First-principles data

Calculations on ZrMoN2 (space group P-3m1, trigonal) (+1% uniaxial strain along [0001]) with DFT-PBEsol yield a volume of 10.9 Å³ per atom.
As measured, unstrained Ru2FeSn (Fm-3m) has a volume of 14.91 Å³/atom (diffraction). Calculations on Ru2FeSn (space group Fm-3m) (+1.2% biaxial strain in the (001) plane) with SevenNet-l3i5 (machine-learned potential) yield a volume of 14.8 Å³ per atom.
Calculations on ScAl3O6 (space group R3, rhombohedral) (-1% biaxial strain in the (0001) plane) with DFT (LDA) yield a volume of 8.9 Å³ per atom.
With PET-OMat-S (machine-learned potential), we obtain for Nb2MoO6 (space group P42/mnm) (remark: doubtful: it relaxed to a cell whose proportions differ from the given one's by over 8%) a volume of 12.5 Å³ per atom.